First-principles data

Q: What does PET-MAD-S 1.6 (machine-learned potential) give for trigonal TaSi2CGe2 in P3m1, trigonal (remark: without LO-TO splitting)?
A: The ω_max(Γ) is 639 1/cm.

Q: What does MACE-MPA-0 (machine-learned potential) give for BaFe2PSb in I4mm (remark: without LO-TO splitting)?
A: The ω_max(Γ) is 357 1/cm.

Task: estimate the r²SCAN result for w-BN in P63mc, hexagonal (remark: without LO-TO splitting).
Answer: ω_max(Γ) 1143 1/cm
Measurements on BN (hexagonal, P63/mmc) find a highest zone-centre phonon of 1370 cm⁻¹ (Lorentz oscillator parameters from literature infrared data).

Task: estimate the MACE-MPA-0 (machine-learned potential) result for Mn2HgS3 in P3m1 (remark: without LO-TO splitting).
Answer: ω_max(Γ) 276 1/cm

Task: estimate the AM05 result for SnSi7 in P-43m (-0.5% biaxial strain in the (001) plane) (remark: without LO-TO splitting).
Answer: ω_max(Γ) 477 1/cm

Task: estimate the r²SCAN result for Nb3Sb in Pm-3n (-3.6% biaxial strain in the (001) plane) (remark: without LO-TO splitting).
Answer: ω_max(Γ) 275 1/cm
As measured, unstrained Nb3Sb (Pm-3n) has a highest zone-centre phonon of 264.6 cm⁻¹ (single crystal, 33 K, Raman scattering).

Task: estimate the GGA-PBEsol result for CuPt-ordered In0.5Ga0.5P in R3m, rhombohedral (remark: without LO-TO splitting).
Answer: ω_max(Γ) 352 1/cm
When In0.5Ga0.5P (alloy, F-43m) is measured, the highest zone-centre phonon is 372 cm⁻¹ (infrared transmission).

Q: What does GGA-PBEsol give for rhombohedral NaInSe2 in R-3m, rhombohedral (+2.4% uniaxial strain along [1-100], other dimensions held) (remark: without LO-TO splitting)?
A: The ω_max(Γ) is 196 1/cm.